First-principles data

| compound | symmetry | method | cell volume per atom [Å³ per atom] | measured |
|---|---|---|---|---|
| triclinic In₃GaAl₂P₆ | P1 | DFT (PBE) | 23.5 | - |
| 3C-silicon carbide | F4̄3m | DFT (PBE) | 10.5 | volume 10.35 Å³/atom (diffraction) |
| Ti5NiBPb2 | Amm2 | MACE-MPA-0 (machine-learned potential) | 16.7 | - |
| hexagonal Li₃Ag | P6₃/mmc | PET-OMAD-S (machine-learned potential) | 16.5 | - |
| tetragonal ordered CuGaSe₁.₅S₀.₅ | I4/mmm | DFT (r2SCAN) | 17.7 | - |
| tetragonal ordered Ba₀.₅Ca₀.₅TiO₃ | P4/mmm | BLYP | 12.7 | - |
| rhombohedral ordered Zn₀.₅Cd₀.₅Ge₀.₅Si₀.₅O₃ | R3 | DFT (PBEsol) | 10.2 | - |
| tetragonal LiSbO₂ | P4mm | rev-vdW-DF2 | 14.6 | - |
| cubic ordered BeTe₀.₇₅Se₀.₂₅ | P4̄3m | PBE+D3(BJ)+SOC | 20.1 | - |
| Si2CN4 | Aea2 | DFT (PBEsol) | 13.4 | - |
| HfSi2N4 | Pm | GFN1-xTB (tight binding) | 12.9 | - |
| tetragonal silver sulfide | P4₃2₁2 | DFT (PBEsol) | 19.2 | Ag2S (P21/c): volume 18.93 Å³/atom (diffraction) |
| trigonal Al₃NP₂ | P3m1 | MACE-MPA-0+D3(BJ) (machine-learned potential) | 16.7 | - |
| tetragonal CuBiOTe | P4/nmm | DFT (PBE) | 20.3 | - |
| orthorhombic ordered Ge₀.₅Sn₀.₅O₂ | Pmmm | DFT (PBEsol) | 10.9 | - |
| monoclinic GeCSi₁₀ | Cm | PET-OMAD-S (machine-learned potential) | 18.4 | - |